compound & symmetry & case & experiment & functional & remark & result \\
\hline
Ba₂GdInSe₅ & No. 36 & - & - & r²SCAN+D3 & - & spin moment of Gd 6.98 μB \\
V₂CAs MAX phase & - & - & - & r2SCAN meta-GGA & - & spin moment of V 0.00 μB \\
GaCl3 & C2/m & - & - & MS2 & - & computed least direct gap 4.82 eV \\
skutterudite rhodium triarsenide & - & - & - & OFR2 & - & elastic constant C33 255 GPa; elastic constant C44 77.0 GPa; elastic constant C66 77.0 GPa \\
NiCr2O4 & Fd-3m & - & volume = 10.24 Å³/atom (302 K, diffraction) & HSE06 hybrid DFT & - & volume 10.2 Å³/atom \\
GdFeO3 & Pnma & - & band gap = 2.21 eV (powder, UV-vis absorption) & PBE0 & - & computed least direct gap 4.40 eV \\
matlockite-type barium fluorochloride & No. 129 & - & C33 = 65.6 GPa (sound velocities), C44 = 20.4 GPa (sound velocities), C66 = 23.8 GPa (sound velocities) & PBE+D3 & - & elastic constant C33 65.2 GPa; elastic constant C44 19.4 GPa; elastic constant C66 23.2 GPa \\
Ba₃InS₄Cl & No. 140 & cell and ions relaxed in r2SCAN+rVV10 & - & PBE0 & - & computed least direct gap 4.70 eV \\
K₂Au₂SnS₄ & No. 2 & - & volume = 26.85 Å³/atom (diffraction) & PBE+D3 & - & volume 26.5 Å³/atom \\
monoclinic aluminum molybdate & - & - & - & DFT-LDA & - & static permittivity 6.7 \\
thenardite (sodium sulfate) & No. 70 & - & a = 5.86 Å (oF56, on the paper's own axes) & PBE+D3 & - & lattice constant a 5.867 Å; lattice constant b 9.767 Å; lattice constant c 12.330 Å \\
forsterite (magnesium orthosilicate) & No. 62 & - & - & r²SCAN0 & - & elastic constant C33 352 GPa; elastic constant C44 88.6 GPa; elastic constant C66 73.3 GPa \\
Mg₂Cu & No. 70 & - & a = 5.29, c = 18.33 Å (on the paper's own axes) & vdW-DF-cx & - & lattice constant a 5.247 Å; lattice constant b 8.975 Å; lattice constant c 18.239 Å \\
BaNiF4 & Cmc21 & - & a = 4.159, b = 14.492, c = 5.808 Å (296 K, diffraction, on the paper's own axes) & r²SCAN0 & - & lattice constant a 4.141 Å; lattice constant b 14.427 Å; lattice constant c 5.781 Å \\
Pd2TiIn & Fm-3m & - & a = 6.365 Å & revPBE & - & lattice constant a 6.496 Å \\
2H-SnS2 & P-3m1 & - & - & HSEsol & - & isotropic shear modulus 17.1 GPa; isotropic Young's modulus 41.6 GPa; isotropic Poisson's ratio 0.214; elastic constant C11 131 GPa; elastic constant C12 33.0 GPa; elastic constant C13 3.9 GPa \\
TbPO₄ (terbium phosphate) & No. 141 & - & - & PBE0 & - & bulk modulus 148 GPa \\
CaAlSiN₃ (CASN) & No. 9 & - & - & r²SCAN+D4 & - & volume 11.6 Å³/atom \\
α-dysprosium(III) sulfide & - & - & a = 7.284, b = 3.881, c = 15.143 Å (diffraction, on the paper's own axes) & AM05 & - & lattice constant a 7.194 Å; lattice constant b 3.841 Å; lattice constant c 14.983 Å \\
Fe2P-type Pd₂Ge & - & - & - & PBE+D3 & - & energy of formation -0.58 eV/atom \\
hetaerolite (zinc manganite) & - & - & - & PBE+D3 & in its own antiferromagnetic order & net moment 0.00 μB/atom \\
B20 CoSi & P213 & - & formation enthalpy = -100.4 kJ/mol (298 K) & RPBE & - & energy of formation -0.55 eV/atom \\
2H-molybdenum diselenide & No. 194 & - & refractive index = 4.83 (2H, at 750 nm, Kramers-Kronig reflectivity), size of the birefringence = 1.44 (layered, uniaxial, at 1550 nm, optically negative, spectroscopic ellipsometry) & PBE0 & of the electrons alone, at long wavelengths & refractive index 3.24; birefringence 1.66 \\
YbVO4 & I41/amd & - & - & DFT (PBE) & the same as without the splitting, since it is a metal in PBE & highest phonon at Γ with LO-TO splitting 866 cm⁻¹ \\
Fe₃Si (triiron silicide) & No. 225 & - & ordered moment = 1.35 μB (DO3 ordered, for Fe, polarized neutron diffraction) & DFT-LDA & - & spin moment of Fe 2.32 μB \\
Ru₂MnGe & No. 225 & - & a = 5.985 Å (L21, 298 K) & vdW-DF2 & - & lattice constant a 6.154 Å \\
rock-salt HfC & Fm-3m & - & - & r²SCANh & - & volume 12.5 Å³/atom \\
bcc chromium & - & - & ordered moment = 0.4 μB (for Cr, neutron diffraction) & r²SCAN+D4 & - & spin moment of Cr 2.46 μB \\
OsO₂ (osmium dioxide) & No. 136 & - & formation enthalpy = -295.8 kJ/mol (298.15 K, solid-electrolyte emf with DSC heat capacity) & revPBE+D3 & - & energy of formation -0.76 eV/atom \\
ferroelectric lithium niobate & - & - & shear modulus = 66.86 GPa (trigonal, single crystal, 298 K, Hill average of single-crystal constants, adiabatic, ultrasonic pulse), Young's modulus = 170 GPa, Poisson's ratio = 0.25, C11 = 203 GPa (trigonal, 298 K), C12 = 53 GPa (single crystal, constant field), C13 = 75 GPa (single crystal) & BLYP & - & isotropic shear modulus 52.3 GPa; isotropic Young's modulus 133 GPa; isotropic Poisson's ratio 0.272; elastic constant C11 173 GPa; elastic constant C12 55.8 GPa; elastic constant C13 53.7 GPa \\
B3 beryllium sulfide & - & - & a = 4.87 Å (zinc blende (B3), powder, 300 K, energy-dispersive x-ray diffraction) & DFT (PBE) & - & lattice constant a 4.876 Å \\
KAg2SbS4 & I-42m & - & - & r2SCAN meta-GGA & - & energy of formation -0.49 eV/atom \\